Simulation summary

When LaPtP in P-6m2 is calculated with HSE06, the stiffness matrix element C13 is 67.59 GPa, the stiffness matrix element C33 is 170.9 GPa, the stiffness matrix element C44 is 50.61 GPa, the isotropic Poisson ratio (VRH) is 0.302, the isotropic aggregate V_P is 4.546 km/s and the speed of sound (shear waves, polycrystal) is 2.422 km/s.

Experimentally, unstrained HO (P41212) has a volume of 8.24 Å³/atom (diffraction). We ran LDA on solid hydrogen peroxide (HO) ((110) plane strained biaxially by +2.4%) and found that its volume is 6.5 Å3/atom.